Computed values

PdNb$_2$S$_6$, nanosheet / DFT-PBE / lattice parameter a 3.278 Å / unit cell dimension b 18.24 Å / mean distance to the closest neighbouring atom 2.414 Å / distance between the outermost atomic planes 3.664 Å / smallest first-neighbour distance of niobium 2.487 Å / longest Nb–neighbour distance in the first coordination sphere 2.618 Å
BiRuFe$_2$O$_6$ (R3, rhombohedral), 5 GPa / DFT-PBEsol (remark: not the ground state) / lattice parameter a 5.207 Å / lattice constant c 13.54 Å / density 8.113 g/cc / mean distance to the closest neighbouring atom 1.969 Å
K2NiF4-type La$_2$CoO$_4$, ↑↓↑↓ spin stacking of (110) planes / DFT-PBE / average volume per atom 13 Å³ per atom; vs measured: La2CoO4 (Cmce): volume = 13.50 Å³/atom (diffraction)
hexagonal gallium monosulfide, biaxial ε$_∥$ = +3%, (0001) plane / PBE+D3(BJ) (remark: without LO-TO splitting) / highest-frequency Γ mode without LO–TO splitting 339 cm-1; vs measured: unstrained GaS (β, P63/mmc): highest zone-centre phonon = 359.9 cm⁻¹ (298 K, A1g mode, Raman)
wurtzite GaSb (P63mc), -0.5% biaxial strain in the (0001) plane / DFT-PBEsol (remark: doubtful: the gap is so narrow that the bands may be crossed or inverted) / calculated E$_g$^dir 0.050 eV; vs measured: GaSb (P63mc): band gap = 0.84 eV (nanostructure, monochromated valence EELS onset)
CoVO$_4$ (Cmmm, orthorhombic), biaxial ε$_∥$ = +2%, (100) plane / DFT-PBE / lattice parameter a 6.187 Å / unit cell dimension b 6.445 Å / lattice constant c 2.895 Å / density 5.002 g/cc / mean distance to the closest neighbouring atom 1.897 Å / smallest first-neighbour distance of oxygen 1.883 Å
ZrWN$_2$ (P$\bar{3}$m1, trigonal) / SevenNet-l3i5 (machine-learned potential) (remark: without LO-TO splitting) / highest-frequency Γ mode without LO–TO splitting 529 cm-1
BaCo2AsPO8 (R3), -3% biaxial strain in the (0001) plane / DFT-PBE / average volume per atom 13 Å³ per atom
ordered Zr$_{1.5}$Ti$_{0.5}$O$_3$Se (Pm, monoclinic) / DFT (r2SCAN) (remark: doubtful) / electron effective mass m* 2.90 m_e
ordered Ta$_{0.5}$Nb$_{0.5}$As (Imm2, orthorhombic), biaxial ε$_∥$ = +0.5%, (001) plane / PET-OMat-S (machine-learned potential) / elastic strain energy 0.849 meV per atom / mean in-plane normal stress in the tension-positive convention 1.525 GPa
La$_2$VAlO$_6$ (P4/mmm, tetragonal) / MACE-MPA-0 (machine-learned potential) / K$_0$ 183 GPa
FeRhGe (P$\bar{6}$2m, hexagonal) / SevenNet-l3i5 (machine-learned potential) / modulus of rigidity (Hill average) 41.68 GPa / E$_{VRH}$ 115.8 GPa / elastic tensor component C$_{11}$ 242.0 GPa / elastic tensor component C$_{12}$ 154.2 GPa / elastic tensor component C$_{13}$ 157.6 GPa / elastic tensor component C$_{33}$ 178.5 GPa
LiMnO2 (P2/c), at 4 GPa / DFT-PBE / lattice parameter a 2.786 Å / unit cell dimension b 5.683 Å / lattice constant c 5.350 Å / density 4.312 g/cc / mean distance to the closest neighbouring atom 1.940 Å / smallest first-neighbour distance of lithium 2.023 Å; vs measured: LiMnO2 (orthorhombic, Pmmn) at ambient pressure: density = 4.2 g/cm³
Hf$_2$VTiN$_4$ (Cmmm, orthorhombic) / PET-OMat-S (machine-learned potential) / lowest ω$_{opt}$(Γ) (< 0 if imaginary) -125.8 cm-1
ordered CuIn$_{0.25}$Ga$_{0.75}$O$_2$ (P$\bar{3}$m1, trigonal), biaxial ε$_∥$ = +1%, (10$\bar{1}$0) plane / optB88-vdW / electron effective mass m* 0.47 m_e
Cu$_3$CdNiSe$_4$ (P$\bar{4}$3m, cubic) / DFT-PBE (remark: doubtful) / ΔH$_f$ -0.2 eV per atom
ordered In$_{0.5}$Ga$_{0.5}$FeO$_3$ (P$\bar{3}$m1, trigonal), spin-paired calculation / DFT-PBEsol (remark: doubtful) / total energy with respect to the ferromagnetically initialised solution 404.6 meV per Fe atom
ordered In$_{0.25}$Ga$_{0.75}$N (P3m1, trigonal), at the lattice parameters of InAl$_3$N$_4$ / DFT (r2SCAN) / electron effective mass m* 0.17 m_e
zinc germanium dinitride (R3m, rhombohedral) / DFT-PBEsol / lattice parameter a 3.183 Å / lattice constant c 15.76 Å / density 5.982 g/cc / mean distance to the closest neighbouring atom 1.873 Å / longest N–neighbour distance in the first coordination sphere 2.080 Å
ordered MoS$_{0.5}$Se$_{1.5}$ (P$\bar{3}$m1, trigonal), biaxial ε$_∥$ = +1.6%, (0001) plane / HSE06@PBE / calculated band-gap energy 0.9 eV
AgInSTe (P1, triclinic), P1-type order, 58% pairs of dissimilar atoms / DFT-PBE / total-energy difference E − E(ordered I212121) -1.499 meV per atom
PtCu (P4mm, tetragonal), -3% axial strain in the [100] direction / DFT (LDA) / lattice constant c 10.78 Å / density 16.67 g/cc / mean distance to the closest neighbouring atom 2.557 Å / smallest first-neighbour distance of copper 2.456 Å / longest Cu–neighbour distance in the first coordination sphere 2.713 Å / average strain perpendicular to the loading direction 1.270 %; vs measured: unstrained PtCu (hongshiite, R-3m): density = 15.63 g/cm³
ScGa$_2$AlO$_6$ (Cm, monoclinic), biaxial ε$_∥$ = -0.75%, (100) plane / LAK / electron effective mass m* 0.37 m_e
L10 NiFe (P4/mmm) / DFT-PBE / average volume per atom 11 Å³ per atom; vs measured: volume = 11.49 Å³/atom (diffraction)